DFT results

Q: What does DFT (r2SCAN) give for CaCu2Si in R3m, no. 160?
A: The volume-normalized absorption cross section of a small nanosphere in water (400–700 nm) is 28 μm²/μm³ and the volume-normalized absorption cross section of a small nanosphere in water (700–1350 nm) is 5.4 μm²/μm³.

Q: What does r2SCAN+rVV10 give for C14H20O5 in P21, no. 4?
A: The mean Bader charge on carbon atoms is 0.24 e, the mean Bader charge on hydrogen atoms is 0.13 e and the mean Bader charge on oxygen atoms is -1.17 e.

Q: What does DFT (r2SCAN) give for BaLa2GeN4 in Cmcm?
A: The 5p orbital population per Ba atom (occupied states) is 5.9, the occupied Ba 5p band center relative to the valence band maximum is -12.56 eV, the 5d orbital population per La atom (occupied states) is 1.5, the occupied La 5d band center relative to the valence band maximum is -1.99 eV, the 4f orbital population per La atom (occupied states) is 0.2 and the occupied La 4f band center relative to the valence band maximum is -1.16 eV.

Q: What does DFT (r2SCAN) give for La2Rh3GaSi4 in P-4m2, no. 115?
A: The magnitude of CQ(Ga) is 22.0 MHz and the highest Ga NQR frequency is 11.0 MHz.

Q: What does r2SCAN+rVV10 give for Ba4U3S10 in I4/mmm?
A: The mean Ba Bader volume is 30.1 Å³, the mean U Bader volume is 18.5 Å³ and the mean S Bader volume is 32.8 Å³.

Q: What does DFT (r2SCAN) give for KBaOF in R3m, no. 160?
A: The conduction-band density-of-states effective mass is 0.49 m₀, the Nc at 300 K is 8.6e+18 per cm³, the energy offset of the second conduction band from the first is 1.92 eV, the mh* is 5.4 m₀, the hole DOS mass mdh is 18 m₀ and the effective valence band density of states (300 K) is 1.9e+21 per cm³.

Q: What does DFT (r2SCAN) give for ordered Hf0.5Ti1.5Sb in I4mm, no. 107?
A: The principal EFG component Vzz at the Hf site is -18.3 ×10²¹ V/m², the asymmetry parameter of the electric field gradient at Hf is 0.00, the magnitude of CQ(Hf) is 1487 MHz and the highest Hf NQR frequency is 319 MHz.

When CuCrSe2 (R3m) is measured, the Debye temperature is 198 K (polycrystal, from elastic constants, from pulse-echo speeds of sound at room temperature).
Q: What does DFT (r2SCAN) give for CuCrSe2 in R3m?
A: The B/G ratio is 2.27, the vl is 4.72 km s⁻¹, the transverse sound velocity is 2.49 km s⁻¹, the average sound velocity is 2.78 km s⁻¹, the Debye temperature (ΘD) is 310 K and the κ_min is 0.76 W m-1 K-1.

Task: estimate the r2SCAN+U shifted to the HSE06 gap result for Li2CeVO4 in I-4m2.
Answer: calculated onset energy in excess of the band gap Eg 0.03 eV, direct optical absorption onset E_onset at 10 μm⁻¹ 2.26 eV, coefficient of direct absorption for 589 nm light 1.8 per μm and ideal solar cell efficiency η (thickness L = 0.5 μm, direct absorption) 19.3 %

Task: estimate the r2SCAN+U+rVV10 result for VO2Te in C2/m, no. 12.
Answer: principal EFG component Vzz at the V site 2.52 ×10²¹ V/m², asymmetry parameter of the electric field gradient at V 0.19, magnitude of CQ(V) 3.17 MHz, highest V NQR frequency 0.677 MHz, principal EFG component Vzz at the O site 1.85 ×10²¹ V/m² and asymmetry parameter of the electric field gradient at O 0.44

Q: What does r2SCAN+rVV10 give for RaHCl in P4/nmm, no. 129?
A: The mean Bader charge on radium atoms is 1.56 e, the mean Bader charge on hydrogen atoms is -0.72 e and the mean Bader charge on chlorine atoms is -0.84 e.

Task: estimate the DFT (r2SCAN) result for Ba3Pt2Sn4 in C2/m, no. 12.
Answer: cell volume per atom 32.2 Å³/atom